DFT results

Q: What does HSE06 hybrid DFT give for S incorporated on the O sublattice (SO) in rhombohedral KNbO3 (R3m, rhombohedral) (1 out of 21)?
A: The calculated largest energy gap near the Fermi level is 2.885 eV and the calculated energy of the lowest unoccupied state relative to the highest occupied state is 2.885 eV.

Task: estimate the B1WC result for Te substituting for Po in K5CoPoO2 (P4/mmm) (1 in 4).
Answer: calculated largest energy gap near the Fermi level 1.877 eV, calculated energy of the lowest unoccupied state relative to the highest occupied state 1.877 eV, total magnetic moment per cell 8 Bohr magnetons and largest atomic spin magnetic moment 1.842 Bohr magnetons

Q: What does optB88-vdW give for Ca substituting for Sc (site 2 of 2) in YSc4In3N8 (P2/m) (1 in 12)?
A: The calculated largest energy gap near the Fermi level is 1.225 eV and the calculated energy of the lowest unoccupied state relative to the highest occupied state is 0.000 eV.

Q: What does DFT-LDA give for W incorporated on the Ta sublattice (WTa) in rhombohedral double perovskite Ba2BiTaO6 (1 out of 4)?
A: The calculated largest energy gap near the Fermi level is 1.961 eV and the calculated energy of the lowest unoccupied state relative to the highest occupied state is 0.000 eV.
Experiment gives Ba2BiTaO6 (R-3) a band gap of 3.2 eV (film, 40 nm, optical absorption).

Task: estimate the N12 result for a neutral La vacancy in LaAlGeO5 (C2/c) (32-atom cell).
Answer: calculated largest energy gap near the Fermi level 3.267 eV and calculated energy of the lowest unoccupied state relative to the highest occupied state 0.394 eV

Task: estimate the DSH result for high-temperature Ru2Ge3.
Answer: calculated largest energy gap near the Fermi level 0.566 eV and calculated energy of the lowest unoccupied state relative to the highest occupied state 0.566 eV
When it is measured, the band gap is 0.34 eV (high-temperature, thermal gap).

Q: What does HSE06 hybrid DFT give for Hg incorporated on the Tl sublattice (HgTl) (site 2 of 2) in Tl2O (R-3m, rhombohedral) (1 out of 16)?
A: The calculated largest energy gap near the Fermi level is 0.632 eV and the calculated energy of the lowest unoccupied state relative to the highest occupied state is 0.000 eV.

Q: What does HISS give for TlCr5Se8 (P-1, triclinic)?
A: The calculated largest energy gap near the Fermi level is 1.111 eV, the calculated energy of the lowest unoccupied state relative to the highest occupied state is 1.111 eV and the largest atomic spin magnetic moment is 3.197 Bohr magnetons.

Q: What does r2SCAN+D3(BJ) give for As2Te3 (P-1)?
A: The calculated largest energy gap near the Fermi level is 0.309 eV and the calculated energy of the lowest unoccupied state relative to the highest occupied state is 0.309 eV.
In experiments on As2Te3 (amorphous), the optical gap is 0.83 eV (298 K, Tauc gap).

Task: estimate the HSE06 hybrid DFT result for neutral interstitial Mo (Mo_{i}) in MoPO4 (Cmcm, orthorhombic) (48 atoms/cell) (remark: not the ground state; doubtful).
Answer: calculated largest energy gap near the Fermi level 0.709 eV, calculated energy of the lowest unoccupied state relative to the highest occupied state 0.553 eV, total magnetic moment per cell 18 Bohr magnetons and largest atomic spin magnetic moment 2.601 Bohr magnetons

Task: estimate the HSE06+D3(BJ) result for a neutral Al antisite on the As site (AlAs) in AlAsSe3 (C2/m, monoclinic) (30 atoms/cell).
Answer: calculated largest energy gap near the Fermi level 1.646 eV and calculated energy of the lowest unoccupied state relative to the highest occupied state 1.646 eV

Q: What does MN15 give for neutral O in an interstitial position (O_{i}) in ordered MoS0.5Te1.5 (P3m1, trigonal) (24 atoms/cell) (remark: doubtful)?
A: The calculated largest energy gap near the Fermi level is 1.402 eV and the calculated energy of the lowest unoccupied state relative to the highest occupied state is 1.402 eV.

Q: What does r2SCAN+D3(BJ)-ATM give for Sb substituting for Si in Si2SSe3 (Cm) (8.33% Sb)?
A: The calculated largest energy gap near the Fermi level is 1.523 eV and the calculated energy of the lowest unoccupied state relative to the highest occupied state is 0.545 eV.

Q: What does HSE06 hybrid DFT give for a neutral At vacancy in GeBrAt (P3m1) (27-atom cell)?
A: The calculated largest energy gap near the Fermi level is 1.345 eV, the calculated energy of the lowest unoccupied state relative to the highest occupied state is 0.209 eV and the largest atomic spin magnetic moment is 0.116 Bohr magnetons.

Q: What does r2SCAN meta-GGA give for Ge2Si (P2_1, monoclinic)?
A: The calculated largest energy gap near the Fermi level is 0.970 eV and the calculated energy of the lowest unoccupied state relative to the highest occupied state is 0.970 eV.

Q: What does r2SCAN meta-GGA give for Re incorporated on the W sublattice (ReW) in WO3 (P-42_1m, tetragonal) (1 out of 8)?
A: The calculated largest energy gap near the Fermi level is 0.963 eV and the calculated energy of the lowest unoccupied state relative to the highest occupied state is 0.000 eV.
Experiment gives undoped WO3 (monoclinic, P21/c) a band gap of 2.8 eV.